## keatite (SiO2) (P43212), uniaxially strained by +1.5% along [001]
PBEsol results
remark: doubtful
hole mass (harmonic mean over directions): 2.888 m_e

## PbSb2O6 (P-31m), at 7.5 GPa
WC results
hole mass (harmonic mean over directions): 0.695 m_e

## ZnNi2Br6 (P-31m)
HSE06 results
remark: doubtful
hole mass (harmonic mean over directions): 0.860 m_e

## rubidium aluminum phosphide (RbAlP) (C2/m), uniaxially strained by -0.8% along [010]
PBEsol results
hole mass (harmonic mean over directions): 0.479 m_e
energy relative to the unstrained cell: 0.370 meV/atom
uniaxial stress, positive in tension: -0.530 GPa

## C5H4Br2OS2 (C2/c), pressure: 1 GPa
HLE16 results
hole mass (harmonic mean over directions): 1.408 m_e

## Mg2Cd2S3Se (C2)
WC results
hole mass (harmonic mean over directions): 0.482 m_e

## RbZn2Br5 (C2), on the lattice of RbZn2I5
HSE06 results
remark: doubtful
hole mass (harmonic mean over directions): 2.755 m_e

## cesium mercury scandium fluoride (CsHgScF6) (P312)
HSE06 results
remark: doubtful: two programs disagree under PBEsol
hole mass (harmonic mean over directions): 6.020 m_e

## Rb2Au2SeS5 (C2)
TPSS results
remark: doubtful
hole mass (harmonic mean over directions): 1.725 m_e

## C10H10Cl2HgN6O2 (P-1)
SCAN+rVV10 results
remark: doubtful
hole mass (harmonic mean over directions): 1.917 m_e

## CH7N7O4 (Pc)
r²SCAN+D3(BJ) results
remark: doubtful
hole mass (harmonic mean over directions): 4.704 m_e

## sodium manganese bismuth oxide (Na3Mn2BiO6) (C2), biaxially strained by +2.25% in the (001) plane, cell otherwise fixed
r2SCAN results
remark: doubtful
hole mass (harmonic mean over directions): 1.956 m_e

## C5H4N2O3S2 (P-1), -2.4% biaxial strain parallel to (001)
r2SCAN results
hole mass (harmonic mean over directions): 1.756 m_e

## beryllium arsenide (BeAs2) (C2/c), biaxially strained by +1.6% in the (001) plane, cell otherwise fixed
r2SCAN results
hole mass (harmonic mean over directions): 0.190 m_e
energy relative to the unstrained cell: 5.254 meV/atom
mean in-plane stress, positive in tension: 2.732 GPa

## zinc cadmium mercury sulfide (ZnCd2HgS4) (I-42m)
PBEsol results
hole mass (harmonic mean over directions): 0.225 m_e
median energy of the optical transitions: 5.017 eV

## Pb4SSe2Te (P4mm)
PBEsol results
remark: doubtful: the gap is so narrow that the bands may be inverted
hole mass (harmonic mean over directions): 0.160 m_e

## WSe2 (P-6m2), +3% biaxial strain in the (0001) plane
GFN1-xTB (tight binding) results
remark: doubtful: it relaxed to a cell whose proportions differ from the given one's by over 8%
hole mass (harmonic mean over directions): 0.694 m_e
energy relative to the unstrained cell: 20.29 meV/atom
mean in-plane stress, positive in tension: 5.306 GPa
measured: WSe2 (monolayer, P63/mmc): hole mass = 0.45 m_e (monolayer, temperature dependence of Shubnikov-de Haas oscillation amplitude)

## zirconium niobium oxide (ZrNb3O6) (R-3)
EV93 results
hole mass (harmonic mean over directions): 2.787 m_e

## Ga5P3As2 (C2)
PBEsol results
hole mass (harmonic mean over directions): 0.160 m_e

## Cs2PtI6 (Fm-3m), -0.75% biaxial strain in the (111) plane
PBEsol results
remark: doubtful
hole mass (harmonic mean over directions): 0.740 m_e

## O (C2/m), pressure: 4.5 GPa
TASK results
remark: doubtful
hole mass (harmonic mean over directions): 1.382 m_e

## SiSn (I-4), +1.6% biaxial strain parallel to (001)
GLLB-SC results
hole mass (harmonic mean over directions): 0.129 m_e

## ScAl3S4F4 (P3m1), at the lattice parameters of Al3GaS4F4
LDA results
remark: doubtful
hole mass (harmonic mean over directions): 2.859 m_e

## Sr2InBiO2Te3 (Cm)
PBEsol results
remark: doubtful: the gap is so narrow that the bands may be inverted
hole mass (harmonic mean over directions): 0.409 m_e